First-principles data

According to DFT (PBEsol), GaAlPSb (P3m1, No. 156) has a lattice parameter a of 4.077 angstrom, a cell length c of 6.745 angstrom, a ρ of 4.267 g/cc and a mean nearest-neighbour distance of 2.439 angstrom. According to bond-order (force field), wurtzite ZnTe (P6₃mc, No. 186) (under 3 GPa pressure) has a volume of 26.2 Å^3/atom. As measured, ZnTe (P63mc) at ambient pressure has a volume of 27.59 Å³/atom (diffraction). At the DFT (r2SCAN) level, Heusler LiPd₂Ge shows a DOS near EF (about ±0.2 eV) of 0.416 states/eV per atom and an average Fermi velocity of 7.746 10⁵ m/s. At the DFT (PBE) level, rock-salt NaCl (Fm-3m) shows a calculated E_gap of 5.21 eV. When it is measured, the band gap is 8.75 eV (rock salt, mostly low-temperature values). According to DFT (PBEsol), TiMoC (I4̄m2, No. 119) has a lattice parameter a of 4.227 angstrom, a cell length c of 8.486 angstrom, a ρ of 6.828 g/cc and a mean nearest-neighbour distance of 2.032 angstrom. According to DFT (PBE), Be (P6₃/mmc, No. 194) (under 10 GPa pressure) has a DOS near EF (about ±0.2 eV) of 0.048 states/eV per atom. According to DFT (r2SCAN), NaNO2 (Imm2) (+1% biaxial strain in the (010) plane, other dimensions held) (remark: doubtful) has a longest center-to-vertex distance in the Na coordination polyhedron of 2.589 angstrom. According to HSE06@PBE, Nowotny–Juza LiZnP ([111] axis strained uniaxially by -0.75%) has a calculated Eg^dir of 2.590 eV. At the DFT (LDA) level, ordered SrTe₀.₂₅S₀.₇₅ (Pm3̄m, No. 221) shows a polycrystalline P-wave velocity of 4.726 km/s, a transverse elastic wave velocity in the polycrystal of 2.763 km/s and a Debye temperature (elastic) of 299.8 K. At the MACE-MPA-0 (machine-learned potential) level, WGeSi (I4mm) shows a min. optical phonon freq. at Γ (imag. as negative) of 151.1 cm^-1. According to DFT (PBEsol), Mo₂AsN (P6̄m2, No. 187) has a DOS near EF (about ±0.2 eV) of 0.550 states/eV per atom, an average Fermi velocity of 4.536 10⁵ m/s, a shear modulus (VRH average) of 138.1 GPa, an aggregate Young's modulus Y (VRH) of 353.0 GPa, a c11 of 405.1 GPa and a c12 of 140.1 GPa. According to DFT (r2SCAN), HfVB2 (P4/mmm) has a B0 of 192 GPa. According to DFT (PBE), zinc-blende ZnS (F-43m) (+3% biaxial strain in the (001) plane, other dimensions held) has a mh* (harmonic average over directions) of 0.361 m₀, a ΔE vs. the undeformed cell of 16.41 meV/atom and an average in-plane normal stress (+ tensile, − compressive) of 4.057 GPa. Measurements on unstrained ZnS (zincblende, F-43m) find a hole mass of 0.59 m_e (300 K). According to DFT (LDA), CuAu-type NbIr (remark: without LO-TO splitting) has a top zone-centre optical mode of 210 cm^-1. According to SCAN, B2 NiAl (Pm3̄m, No. 221) has a volume of 11.6 Å^3/atom. Measurements on it find a volume of 11.96 Å³/atom (diffraction). At the WC level, B4 ZnO shows a calculated E_gap of 0.70 eV. Experimentally, it has a band gap of 3.2 eV (300 K). At the PET-MAD-S 1.6 (machine-learned potential) level, rocksalt YSe shows a volume of 23.9 Å^3/atom. Measurements on it find a volume of 23.19 Å³/atom (diffraction). At the DFT (LDA) level, In₂AlN₃ (I4̄m2, No. 119) shows a volume of 13.4 Å^3/atom. According to DFT (PBE), LiNi₃H₄ (Pm3̄m, No. 221) has a DOS near EF (about ±0.4 eV) of 0.346 states/eV per atom, a shear modulus (VRH average) of 69.55 GPa, an aggregate Young's modulus Y (VRH) of 181.3 GPa, a highest Gamma-point phonon wavenumber of the calculated cell of 1186 cm^-1, a ΔE_mix vs. Fm3̄m NiH and Fm3̄m LiH of -18.60 meV/atom and a νH of 0.303. According to DFT (PBEsol), ScGaAlN₃ (I4mm, No. 107) ([110], [001] shear strain component = +1.5%) has a min. optical phonon freq. at Γ (imag. as negative) of 136.9 cm^-1, an average lattice thermal conductivity at 300 K of 5.189 W/(m·K), a lattice thermal conductivity perpendicular to the c axis at 300 K of 6.111 W/(m·K), a phonon thermal conductivity along the c-axis at 300 K of 3.345 W/(m·K) and a lattice thermal conductivity (κxx + κyy + κzz)/3 at 300 K with one isotope per element of 5.196 W/(m·K). At the B3LYP level, InBN2 (P-4m2) (+1% biaxial strain in the (001) plane) shows a calculated E_gap of 2.49 eV. According to DFT (PBEsol), TiRuNiAl (P4mm) has a min. optical phonon freq. at Γ (imag. as negative) of 170.9 cm^-1, a basal-plane ρe-ph at 300 K of 15.90 μΩ cm, a phonon-limited resistivity along the c axis at 300 K of 44.50 μΩ cm, a λep of 0.251 and a 300 K electron mean free path of 15.55 nm. At the LAK level, InGaAsP3 (P3m1) (remark: doubtful: it includes the strain energy of another functional's geometry) shows a heat of formation of -0.12 eV per atom. According to DFT (PBEsol), B2 IrAl (Pm-3m) (-1.5% biaxial strain in the (001) plane, other dimensions held) has a c-axis resistivity scaling figure of merit (ρ0λ) of 19.26 10⁻¹⁶ Ω m², a ΔE vs. the undeformed cell of 10.85 meV/atom and an average in-plane normal stress (+ tensile, − compressive) of -8.904 GPa.